DFT results

GGA-PBEsol predicts that CdZn2O3 (space group #186) (remark: without LO-TO splitting) has a top zone-centre optical mode of 559 1/cm. PET-OMAD-S (machine-learned potential) predicts that InScN2 (space group #33) (remark: without LO-TO splitting) has a top zone-centre optical mode of 605 1/cm. AM05 predicts that Cd2AsCl (space group #156) (remark: without LO-TO splitting) has a top zone-centre optical mode of 219 1/cm. PET-OMat-S (machine-learned potential) predicts that Ge3Sn3N8 (space group #6) (remark: without LO-TO splitting) has a top zone-centre optical mode of 807 1/cm. LDA predicts that Cd2ZnS2Se (space group #156) (remark: without LO-TO splitting) has a top zone-centre optical mode of 329 1/cm. GGA-PBE predicts that delafossite CuInO2 (-3% strain applied along the [0001] axis) (remark: without LO-TO splitting) has a top zone-centre optical mode of 657 1/cm. When unstrained CuInO2 (3-layer polytype, R-3m) is measured, the highest zone-centre phonon is 678 cm⁻¹ (powder, Raman). GGA-PBEsol gives GaAl7P8 (space group Pm) (+2% uniaxial strain along [010], other dimensions held) (remark: without LO-TO splitting) a top zone-centre optical mode of 423 1/cm. r²SCAN+D3(BJ) predicts that InGaSe2 (space group R3m) (+4.5% uniaxial strain along [1-100], other dimensions held) (remark: without LO-TO splitting) has a top zone-centre optical mode of 259 1/cm. GGA-PBE predicts that L10 PdHg (under biaxial strain of +1.5% in the (001) plane) (remark: without LO-TO splitting) has a top zone-centre optical mode of 144 1/cm. MACE-MPA-0 (machine-learned potential) gives AlCu2InO4 (space group #10) (remark: without LO-TO splitting) a top zone-centre optical mode of 655 1/cm. PET-OMAD-S (machine-learned potential) gives InGa2As3 (space group #156) (remark: without LO-TO splitting) a top zone-centre optical mode of 248 1/cm. PET-OMat-S (machine-learned potential) gives InGaNSb (space group #160) (remark: without LO-TO splitting) a top zone-centre optical mode of 505 1/cm. SevenNet-l3i5 (machine-learned potential) gives La2PbSnO6 (space group R-3) (remark: without LO-TO splitting) a top zone-centre optical mode of 565 1/cm. SevenNet-0 (machine-learned potential) predicts that Pb3ZrHf2O9 (space group #65) (remark: without LO-TO splitting) has a top zone-centre optical mode of 773 1/cm. PET-MAD-S 1.6 (machine-learned potential) predicts that La2Pd3IrSi4 (space group #99) (remark: without LO-TO splitting) has a top zone-centre optical mode of 304 1/cm. GGA-PBEsol predicts that a sheet of WSe2 (remark: without LO-TO splitting) has a top zone-centre optical mode of 308 1/cm.